DFT results

At the hybrid DFT (HSE06) level, Sr2Cd3O5 [Cmmm] (remark: doubtful) shows a computed smallest direct gap of 1.882 eV. According to GW (G0W0@HSE06), BeCN2 [I-4m2] has a computed smallest direct gap of 6.737 eV. According to hybrid DFT (HSE06), beta-TaNO [P21/c] has a computed smallest direct gap of 3.312 eV. Measurements on it find a smallest direct gap of 2.67 eV (powder, optical). At the hybrid DFT (HSE06) level, Ga2AlSbTe3 [Cm] shows a computed smallest direct gap of 0.813 eV and a hole mass (harmonic mean over directions) of 0.572 m_e. According to RS-DDH, BaLu2Se4 [Fd-3m] has a computed smallest direct gap of 3.674 eV. At the DFT-LDA level, Ca4NPTe [Cmcm] shows a computed smallest direct gap of 0.840 eV. According to GLLB-SC, thallium arsenic selenide [R3m] (at 0.5 GPa) has a computed smallest direct gap of 1.702 eV. Measurements on Tl3AsSe3 (R3m) at ambient pressure find a band gap of 1.3 eV. At the TPSSh level, La2Al2TeSe3 [Pm] shows a computed smallest direct gap of 1.015 eV. At the hybrid DFT (HSE06) level, ordered Ga0.75Al0.25P0.5As0.5 [Pmm2] (at 1 GPa) shows a computed smallest direct gap of 2.070 eV. According to hybrid DFT (HSE06), ordered MgS0.5Te0.5 [R-3m] has a computed smallest direct gap of 1.810 eV. According to DFT (r2SCAN), wurtzite cadmium(II) selenide [P63mc] (+2% biaxial strain parallel to (10-10)) has a computed smallest direct gap of 0.944 eV. Experimentally, unstrained CdSe (α, P63mc) has a band gap of 1.74 eV (298 K). At the PBEsol+D3(BJ) level, Ag2MgSiO4 [C2/m] shows a computed smallest direct gap of 1.530 eV. According to DFT (PBEsol), wurtzite beryllium telluride [P63mc] has a computed smallest direct gap of 2.738 eV. In the lab, BeTe (zinc blende, F-43m) shows a smallest direct gap of 4.1 eV (300 K, optical reflection). At the hybrid DFT (HSE06) level, RaSr2Se3 [P-3m1] shows a computed smallest direct gap of 3.405 eV. At the hybrid DFT (HSE06) level, LiCdTeI [R3m] (fixed LiMgTeI cell) shows a computed smallest direct gap of 2.361 eV. According to hybrid DFT (HSE06), AgRhSe2 [R-3m] has a computed smallest direct gap of 1.220 eV, an elastic constant C11 of 128.8 GPa, an elastic constant C12 of 66.04 GPa, an elastic constant C13 of 57.29 GPa, an elastic constant C33 of 97.43 GPa and an elastic constant C44 of 0.85 GPa. At the DFT (PBEsol) level, ordered K2Se0.5Te0.5 [R-3m] shows a computed smallest direct gap of 1.999 eV. According to vdW-DF3-opt2, TlNaS [P4/nmm] has a computed smallest direct gap of 1.345 eV. According to DD-r2SCANH, RbBaSrO6Br [R3m] (on the lattice of RbBaSrO6I) has a computed smallest direct gap of 4.303 eV. According to HSEsol, LuBi2O4Cl [P4/mmm] (on the lattice of SmBi2O4Cl) has a computed smallest direct gap of 2.509 eV. At the vdW-DF3-opt2 level, BeCd3Te3S [Cm] shows a computed smallest direct gap of 0.913 eV. At the hybrid DFT (HSE06) level, ordered In0.25Ga0.5Al0.25As [Cm] (fixed InGa2AlP4 cell) shows a computed smallest direct gap of 2.056 eV. According to PBEsol+SOC, Li3SbS4 [I-42m] has a computed smallest direct gap of 2.184 eV. According to hybrid DFT (HSE06), half-Heusler TiIrAs (-0.5% biaxial strain parallel to (001)) has a computed smallest direct gap of 1.583 eV.